Calculated properties

zinc-blende strontium telluride by HSE (remark: doubtful: it includes the strain energy of another functional's geometry) => enthalpy of formation -1.66 eV per atom
RuTi$_2$ in P4/mmm by r²SCAN => phonon-induced electrical resistivity parallel to the basal plane at room temperature 38.16 μΩ-cm, phonon-limited resistivity along the c axis at room temperature 75.16 μΩ-cm, electron-phonon coupling constant λ 0.858, electron mean free path λ (300 K) 3.705 nm
MoZr$_3$ in Immm by GGA-PBEsol => cell volume per atom 20.2 Å^3/atom
half-Heusler TiIrSb in F-43m, -2.4% uniaxial strain along [110] by DD-RSH-CAM => computed energy gap 1.42 eV; vs experiment: unstrained TiIrSb (F-43m): optical gap = 2.4 eV (diffuse reflectance)
MnGa2Al6 in P-62m by MACE-MPA-0 (machine-learned potential) => enthalpy of formation -0.09 eV per atom
Si$_2$GeO$_6$ in Cc by LDA (remark: doubtful: it includes the strain energy of another functional's geometry) => enthalpy of formation -2.70 eV per atom
AuCu2PSe4 in I-42m by HSE => conduction-band effective mass 0.10 m₀
ZnCsAs in P$\bar{6}$m2 by HSE => computed energy gap 1.05 eV
CaAcGaO4 in I4mm by AM05 => computed energy gap 3.28 eV
CrMoV2 in F-43m by HSE => cell volume per atom 13.0 Å^3/atom
LiYS2 in P-3m1 by GGA-PBEsol => Debye temperature Θ$_D$ from the average sound velocity 354.4 K
NiCo$_3$Fe$_8$ in C2/m by MEAM (force field) => isotropic shear modulus μ (Hill approximation) 74.36 GPa, Young's modulus (Voigt–Reuss–Hill average) 198.0 GPa, highest Γ-point phonon frequency of the simulation cell 299.9 cm-1, Poisson's ratio from the Hill-averaged bulk and shear moduli 0.331, longitudinal sound velocity v$_l$ (polycrystalline) 6.022 km/s, polycrystalline shear wave velocity 3.027 km/s
K$_2$SbO$_3$F in I4mm by SevenNet-0 (machine-learned potential) => enthalpy of formation -1.86 eV per atom
AlAuSe$_2$ in I$\bar{4}$2d by TASK => conduction-band effective mass 0.15 m₀
titanium ditelluride (TiTe$_2$) in Fdd2 by r²SCAN => ρ$_{calc}$ 5.577 g/cm^3, average nearest-neighbor distance 2.731 Å, lattice constant a 11.18 Å, unit-cell edge length b 26.08 Å, lattice constant c 7.431 Å, avg. NN distance at the Ti site (4 neighbors) 2.768 Å; vs experiment: TiTe2 (P-3m1): density = 6.24 g/cm³
Cu$_2$AgIr in Pmm2 by PET-OMAD-S (machine-learned potential) (remark: without LO-TO splitting) => highest phonon wavenumber at q = 0 (without LO–TO splitting) 238 cm-1